orthorhombic AsPd4Si (Pnma), (210) slab; DFT-r2SCAN; work function Φ: 4.88 eV
monoclinic C3Li4 (C2/m); QSGW with the vertex; bandgap E_g (QSGW + vertex): 2.52 eV; minimum direct band gap from QSGW with vertex corrections: 3.68 eV
Na2Mn3O7 (P-1); r2SCAN+U; ΔE_f: -1.95 eV per atom
tetragonal O32Si7SnZr8 (I-4); DFT-r2SCAN; G: 90 GPa; Young's modulus: 241 GPa
monoclinic Bi5Hg2In (Cm), (001) slab; r2SCAN+rVV10; surface energy: 0.43 J m-2
rhombohedral ordered Cd0.75Zn0.25Te (R3m); r2SCAN+rVV10; atomic volume: 33.2 Å^3/atom
trigonal HfN3Zr2 (P-3m1), (10-12) slab; DFT-r2SCAN; r²SCAN ΔE_ads(H): -0.598 eV
cubic IrSi2 (Fm-3m); DFT-r2SCAN; E_form of the lowest-energy stoichiometric antisite pair: 2.15 eV
monoclinic Ag4Pt7 (C2/m); DFT-r2SCAN; atomic volume: 15.9 Å^3/atom
BaPb2(CO3)2F2 (R-3m); r2SCAN+rVV10; volumetric mass density: 6.65 g cm⁻³; energy relative to competing phases: -27 meV/atom; cohesive energy E_c: 5.47 eV per atom
triclinic Ba7BiO32Sr8 (P1); DFT-r2SCAN (remark: the magnetic order is undecided); net magnetization: 0.02 Bohr magnetons per atom
CGeTi2 MAX phase; DFT-HSE06; calculated VBM–CBM gap: 0.00 eV [expt.: band gap = 0 eV (a metal, no gap)]
Li2ReBr6 (P-31m), (10-11) surface; r2SCAN+rVV10; surface energy: 0.22 J m-2
tetragonal Ba16Mo8O48Sc7Zn (I4mm); r2SCAN+U; net magnetization: 0.09 Bohr magnetons per atom
orthorhombic Ba3N4W (Pbca); r2SCAN+rVV10; volumetric mass density: 6.38 g cm⁻³; energy relative to competing phases: -191 meV/atom; cohesive energy E_c: 5.47 eV per atom
monoclinic Ni7Zr2 (C2/m), (001) slab, no spin; DFT-r2SCAN; surface energy: 2.38 J m-2
rhombohedral CsGa7 (R-3m); DFT-r2SCAN; net magnetization: 0.00 Bohr magnetons per atom
cubic Al2Hf (Fd-3m), (311) slab; DFT-r2SCAN; surface energy: 1.80 J m-2
trigonal Cu2GaSc3 (P-3m1), (0001) slab; DFT-r2SCAN (remark: on (0001), O next to Sc, H to Cu and Sc); r²SCAN barrier height ΔE‡ for dissociating adsorbed H2O: 0.33 eV; r2SCAN transition-state energy for H2O dissociation: -0.601 eV; final-state energy for H2O dissociation onto adjacent sites (r2SCAN): -2.21 eV
triclinic As4Cu6S12Zn3 (P1); DFT-r2SCAN; ΔE_f: -0.44 eV per atom
Y5Pb4 (Cmce); DFT-r2SCAN; net magnetization: 0.00 Bohr magnetons per atom
monoclinic Ba8Bi7Ca8La8NbO48 (C2/m); r2SCANh; calculated VBM–CBM gap: 3.65 eV
cubic N4TaZr3 (Pm-3m); DFT-r2SCAN; atomic volume: 11.7 Å^3/atom
orthorhombic LaNO2Ti (I2_12_12_1); an optimally tuned hybrid with spin-orbit coupling; calculated VBM–CBM gap: 2.14 eV